crystal & symmetry & case & theory & remark & result & experiment \\
\hline
PtGe3O8 & C2/m & - & DFT-PBEsol & - & magnetic moment per atom 0.00 μB per atom & - \\
Li2MgPd2 & R-3m & - & DFT-r2SCAN & - & calculated density 5.59 g/cc; E_hull (compound itself excluded from the hull) 44 meV atom⁻¹; cohesive energy 3.06 eV per atom; total DOS at the Fermi energy 0.27 per eV per atom & - \\
TiO2 (titanium dioxide) & P2_1/m & (10-1) face & DFT-r2SCAN & - & specific surface energy 0.41 J/m² & TiO2 (rutile, P42/mnm): mean surface energy 2.2 J/m² (calorimetry) \\
RhPb & P6/mmm & (0001) surface & r²SCAN+rVV10 & - & specific surface energy 1.19 J/m² & - \\
K2MgSn & P6_3/mmc & - & DFT-HSE06 & - & calculated smallest direct gap 0.14 eV; calculated SOC-corrected band gap 0.00 eV & - \\
Y2SiO5 & P21/c & - & DFT-HSE06 & - & calculated smallest direct gap 6.70 eV; calculated SOC-corrected band gap 6.52 eV & Y2SiO5 (C2/c): optical gap 6.69 eV (8 K) \\
Cr5S8 & C2/m & - & DFT-r2SCAN & the magnetic order is undecided & max. atomic moment 2.73 μ_B; saturation magnetization 0.64 T; magnitude of the spin polarisation of the Fermi-level density of states 100 %; lowest energy among non-FM spin configurations, referenced to FM 1 meV per magnetic atom & - \\
CaLaBiO2F4 & I4mm & (103) surface & DFT-r2SCAN & - & specific surface energy 0.59 J/m² & - \\
Li3AlN2 (lithium aluminum nitride) & Ia-3 & - & r²SCAN+rVV10 & - & E_f -1.02 eV per atom & formation enthalpy -0.981 eV/atom (298 K, calorimetry) \\
CrZr31O15N33 & P1 & neutral nitrogen-site vacancy, under nitrogen-rich conditions & DFT-r2SCAN & - & formation energy E_f 0.31 eV & - \\
K2Li3MnO4 & I41/acd & - & r²SCANh & - & volume per atom 13.3 Å^3/atom & - \\
Na3C2As & R-3m & - & DFT-r2SCAN & - & lowest plasma frequency ωp along any direction 0.14 eV; largest plasma energy ħω_p along any direction 1.98 eV; plasma frequency ωp along a 1.98 eV; plasma frequency ωp along b 1.98 eV; plasma energy along the c direction 0.14 eV; r.m.s. velocity on the Fermi surface 2.93 10⁵ m/s & - \\